Simulation summary

Calculations on RbGe3TaO9 (P-6c2) with HSE06 yield a computed electronic band gap of 5.58 eV.
Experimentally, O6Sr2TeZn (C2/m) has a band gap of 4.14 eV (powder, 298 K, diffuse reflectance). Calculations on O6Sr2TeZn (I4/m) with DD-r2SCANH with spin-orbit coupling yield a computed electronic band gap of 4.78 eV.
Calculations on rubidium tetrathiotungstate (Rb2WS4) (Pnma) with an optimally tuned hybrid with spin-orbit coupling yield a computed electronic band gap of 3.56 eV.
Calculations on Mn2SSe (P-6m2) with HSE06 yield a computed electronic band gap of 2.12 eV.
Calculations on AgBiSn3Te5 (R3m) with HSE06 yield a computed electronic band gap of 0.38 eV.
Calculations on RaAuH2 (Cmcm) with r2SCAN yield a computed electronic band gap of 0.00 eV.
With r2SCAN, we obtain for BrMoS (F-43m) a computed electronic band gap of 1.09 eV.
Calculations on caesium hexafluorobismuthate (CsBiF6) (R-3) with DD-r2SCANH with spin-orbit coupling yield a computed electronic band gap of 8.36 eV.
With r2SCAN, we obtain for potassium isocyanate (KOCN) (Pbcm) a computed electronic band gap of 5.38 eV.
Calculations on Cl5K3NRe (P1) with HSE06 yield a computed electronic band gap of 2.14 eV.
With DD-r2SCANH with spin-orbit coupling, we obtain for Cs2GeI2Cl2 (Fmm2) a computed electronic band gap of 3.92 eV.
With DD-r2SCANH with spin-orbit coupling, we obtain for NbS2Br2 (P-1) a computed electronic band gap of 2.96 eV.
Calculations on ClFN2Th2 (R3m) with HSE06 yield a computed electronic band gap of 3.09 eV.
With HSE06, we obtain for BiO6ScSr2 (R-3) a computed electronic band gap of 3.78 eV.
With HSE06, we obtain for O9P2Si2 (P-1) a computed electronic band gap of 7.71 eV.
With G0W0 with spin-orbit coupling, we obtain for NaP2SbSe6 (P21) a computed electronic band gap of 2.49 eV.
With DD-RSH-CAM with spin-orbit coupling, we obtain for GeSeS (Cc) a computed electronic band gap of 3.70 eV.
With HSE06, we obtain for Cl6I2TaTl (P-1) a computed electronic band gap of 2.15 eV.
Calculations on anhydrous calcium sulfate (CaSO4) (Cmcm) with HSE06 yield a computed electronic band gap of 7.55 eV.
Calculations on As3Cl2LiO4 (Cc) with HSE06 yield a computed electronic band gap of 4.22 eV.
Calculations on SrZn2As2 (P-3m1) (start: r²SCAN) with GW (G0W0@r2SCAN) yield a computed electronic band gap of 1.33 eV.
With an optimally tuned hybrid with spin-orbit coupling, we obtain for thallium(I) tellurite (Tl2TeO3) (P3) a computed electronic band gap of 3.61 eV.
With HSE06, we obtain for BaIn2Br4 (Pmn21) a computed electronic band gap of 2.16 eV.
With HSE06, we obtain for HgO3Ta (P-31m) a computed electronic band gap of 3.25 eV.
Experiment gives BaS (NaCl type, Fm-3m) a band gap of 3.81 eV (single crystal, 2 K, indirect, X conduction band to Gamma valence band). With HSE06, we obtain for barium monosulfide (BaS) (P63/mmc) a computed electronic band gap of 3.04 eV.
Calculations on C4HgN4S4Zn (I-4) with HSE06 yield a computed electronic band gap of 3.64 eV.
Calculations on AgCuLu2Te4 (P-4) with HSE06 yield a computed electronic band gap of 1.41 eV.
Calculations on Cd2Mg6Sr (P4/mmm) with r2SCAN yield a computed electronic band gap of 0.00 eV.
With r2SCAN, we obtain for O21Sb16 (P-43m) (spin-restricted) a computed electronic band gap of 2.70 eV.
With r2SCAN, we obtain for ClORb3 (Cmcm) a computed electronic band gap of 1.32 eV.
With DD-r2SCANH with spin-orbit coupling, we obtain for Be10P2Se7 (P3m1) a computed electronic band gap of 2.56 eV.
Calculations on F4O2ScTa (Amm2) with an optimally tuned hybrid with spin-orbit coupling yield a computed electronic band gap of 4.92 eV.